First-principles data

[r²SCAN] trigonal SnSi2Ge3 (space group P3m1, trigonal), neutral antisite Ge on the Sn sublattice, 24 atoms per supercell, pure elements as reference (remark: doubtful: it includes the strain energy of another functional's geometry): formation energy E_f = -0.31 eV
[GGA-PBEsol] tetragonal KBiF6 (potassium hexafluorobismuthate) (space group P42/mcm, tetragonal): cell length a = 5.406 Å, c-axis length = 9.768 Å
[GGA-PBE] orthorhombic ordered NiGe0.5Si0.5 (space group Pmn21, orthorhombic), (100) face, 10.1 Å slab (remark: doubtful: it includes the strain energy of another functional's geometry): E_surf = 1.77 J/m²
[GGA-PBE] tetragonal PdSi (palladium monosilicide) (space group P4/nmm, tetragonal), (001) face, 15.1 Å slab: E_surf = 0.93 J/m²
[PET-OMat-S (machine-learned potential)] orthorhombic TiTaSi4 (space group Amm2, orthorhombic): average volume per atom = 14.7 Å3/atom
[GGA-PBE] MgI2 (magnesium iodide), 2D sheet: CBM depth below vacuum = 2.82 eV
[GGA-PBEsol] monoclinic BaTe2O6 (space group P21/m, monoclinic) (remark: doubtful: it relaxed to a cell whose proportions differ from the given one's by over 8%): calculated largest E_g near the Fermi energy = 1.910 eV, calculated E_gap (HOMO-LUMO) = 1.910 eV
[PET-MAD-S 1.6 (machine-learned potential)] cubic CuTe (copper monotelluride) (space group Fm-3m, cubic), (110) face, 3.8 Å slab: E_surf = 0.41 J/m²
[r²SCAN] KSrNbPO6 (space group F-43m), neutral H interstitial, 40-atom cell: maximum host-atom displacement = 0.378 Å
[DFT-LDA] KO4Cl, (001)-oriented slab, approximately 7 Å thick, with S on the outermost O sites: ionization potential (IP) = 5.89 eV
[GGA-PBEsol] NaLiMnTa3O8 (space group R3m): average volume per atom = 11.9 Å3/atom
[HSE06@PBE] beta-ruthenium tetraphosphide: calculated largest E_g near the Fermi energy = 1.873 eV, calculated E_gap (HOMO-LUMO) = 1.873 eV [measured: band gap 0.64 eV (h, triclinic, powder, 400 to 550 K, thermal gap, twice the resistivity activation energy, resistivity vs temperature)]
[SevenNet-0 (machine-learned potential)] tetragonal BaPd2Bi2 (space group P4/mmm, tetragonal): average volume per atom = 28.8 Å3/atom
[PET-OMat-S (machine-learned potential)] Ba2SnO4 (space group I4/mmm), Ga substituting for Sn, 1 in 5: ΔE_sub = 1.16 eV
[WC] monoclinic Bi4PO4Cl (space group C2/m, monoclinic), (010) face, 7.8 Å slab (remark: doubtful: it includes the strain energy of another functional's geometry): E_surf = 0.72 J/m²
[GGA-PBE] CsNaF2 (space group R-3m), (11-20) surface, 9.5 Å film: CBM depth below vacuum = 0.96 eV
[optB88-vdW] Na2TaNbS6 (space group R3): average volume per atom = 21.7 Å3/atom
[GGA-PBE] α-aluminum oxide (space group R-3c, rhombohedral), (10-11) face, 4.0 Å slab: CBM depth below vacuum = 3.63 eV [measured: Al2O3 (phase not stated): electron affinity 1 eV]
[DFT-LDA] orthorhombic ScGe (scandium monogermanide) (space group Cmcm, orthorhombic), (010) face, 15.2 Å slab (remark: doubtful: it includes the strain energy of another functional's geometry): E_surf = 1.20 J/m²
[DFT-LDA] rhombohedral ordered In0.5Al0.5N (space group R3m, rhombohedral), (11-20) face, 6.6 Å slab (remark: doubtful: it includes the strain energy of another functional's geometry): E_surf = 1.80 J/m²
[PBE0@PBE] orthorhombic CsRbPt3S4 (space group Fmm2, orthorhombic): calculated E_gap = 3.31 eV
[PET-OMAD-S (machine-learned potential)] ZnSe (zinc selenide): ΔE_f = -0.67 eV atom⁻¹ [measured: formation enthalpy -164 kJ/mol (experimental value from handbooks)]
[DFT-LDA] NiB (space group Cmcm), (001) surface, 5.9 Å film: vacuum work function = 5.50 eV
[GGA-PBEsol] tetragonal Cs4F2ICl (space group P4/m, tetragonal): average volume per atom = 34.9 Å3/atom